Computed values

Within DFT-PBE, a neutral Y interstitial in Y2BiO2 (I4/mmm) (25-atom cell) is found to have an electronic DOS in a window of about ±0.4 eV centered on the Fermi energy of 0.191 states/eV per atom. Within DFT (LDA), HfGeO4 (#65) is found to have a computed largest Eg near the Fermi energy of 1.212 eV and a computed gap between the highest occupied and lowest unoccupied levels of 1.212 eV. Within DFT-PBEsol, the point defect Si_Sb in Al4PAs2Sb (#160) (1 in 4) (remark: doubtful: the moment doesn't fit the electron count, so bands are partly filled on this k-mesh) is found to have a net μ_spin per cell of 0.559 Bohr magnetons and a largest local spin magnetic moment μ_spin of 0.051 Bohr magnetons. A 2D sheet of CrSBr (#59) (1 layer) was studied in DFT (LDA), where its largest local spin magnetic moment μ_spin equals 2.709 Bohr magnetons. Within DFT (LDA), YScPt2Bi2 (#115) is found to have an alloy formation enthalpy from the F-43m parent compounds YPtBi and ScPtBi of 9.292 meV per atom. Within r²SCAN+D3(BJ), WMoS2Se2 (#156) is found to have a cell length a of 3.234 Å and a c-axis length of 25.38 Å. Cs2LiIrC6N6 (Fm-3m) was studied in DFT-PBEsol, where its cell length a equals 10.68 Å. When Cs2LiIrC6N6 (Fm-3m) is measured, a = 10.72 Å (diffraction). Within PBE+D3(BJ), a neutral Ga vacancy (site 1 of 3) in InGa3Se3S (P3m1) (32-atom cell) is found to have an average displacement of first-nearest-neighbor atoms away from the defect site of -0.588 Å and a maximum host-atom displacement of 1.111 Å. Within SevenNet-l3i5 (machine-learned potential), the point defect Cu_Mg (site 3 of 3) in MgZnO2 (#6) (1 in 6) is found to have a substitution energy of 4.86 eV. Within DFT-PBE, SrSi2 (#164) (remark: doubtful: it includes the strain energy of another functional's geometry) is found to have a formation energy from the elements of -0.36 eV per atom. As measured, SrSi2 (I41/amd) has a formation enthalpy of -0.4177 eV/atom (298 K, Knudsen effusion mass spectrometry and weight loss). Within DFT-r2SCAN, Sn2MoWO10 (Pm) is found to have a cell volume per atom of 15.9 Å³ per atom. Within SevenNet-0 (machine-learned potential), Cd substituting for Cu in SnCuO2 (P4mm) (1 in 8) (remark: doubtful: it includes the strain energy of another functional's geometry) is found to have a substitution energy of -1.01 eV. MoSi2-type Au2Al (001) (4.4 Å film) was studied in DFT-PBE (remark: doubtful), where its electronic DOS in a window of about ±0.2 eV centered on the Fermi energy equals 0.368 states/eV per atom. Within SevenNet-l3i5 (machine-learned potential), Sn substituting for P (next to 3 Al and 1 Ga) in GaAlP2 (R3m) (under +4.5% of biaxial strain in the (0001) plane ({111} on the underlying cubic axes), 1 in 14) is found to have a substitution energy of 1.58 eV. Within DFT (LDA), Li4Cl3Br (#12) is found to have a computed smallest valence-to-conduction band gap at the same k-point of 5.354 eV. Within DFT-r2SCAN, YScInN3 (#44) is found to have a cell volume per atom of 13.0 Å³ per atom. Within DFT (LDA), a 2D sheet of orthorhombic GeS (#62) (3 layers) (remark: doubtful) is found to have a CBM effective mass of 1.66 m_0. Within DFT-HSE06, the (001) surface of In2PAs (P213) (7.4 Å film) (remark: doubtful: the cells may differ in a second way, such as a distortion that only some of them made, so their differences needn't come from the stated change) is found to have an ionization energy of 5.66 eV. Within DFT-r2SCAN, the point defect Ga_In in epsilon-Au3In (25% Ga) (remark: doubtful) is found to have an electronic DOS in a window of about ±0.4 eV centered on the Fermi energy of 0.309 states/eV per atom. rhombohedral Bi (R-3m) was studied in PET-OMAD-S (machine-learned potential), where its cell volume per atom equals 34.4 Å³ per atom. Experimentally, Bi (R-3m) has a volume of 35.38 Å³/atom (diffraction). Within HSE06@PBE, a (110)-oriented slab of SrS (about 8 Å thick) is found to have an ionization energy of 4.89 eV. Within DFT-PBE, Cd5SSe2Te2 (#8) is found to have a CBM effective mass of 0.05 m_0. The (110) surface of V2N (I41/amd) (5.6 Å film) was studied in DFT-PBEsol, where its electronic DOS in a window of about ±0.2 eV centered on the Fermi energy equals 1.056 states/eV per atom. Within SevenNet-0 (machine-learned potential), BaCaLiMgZn2 (Pm) is found to have a polycrystalline shear modulus in the Voigt-Reuss-Hill approximation of 6.90 GPa, a modulus of elasticity (Hill average) of 18.86 GPa, a highest zone-center phonon frequency of the computed cell of 264.7 cm⁻¹ and an alloy formation enthalpy from the Amm2 parent compounds BaCaMg2Zn2 and BaCaLi2Zn2 of -5.536 meV per atom.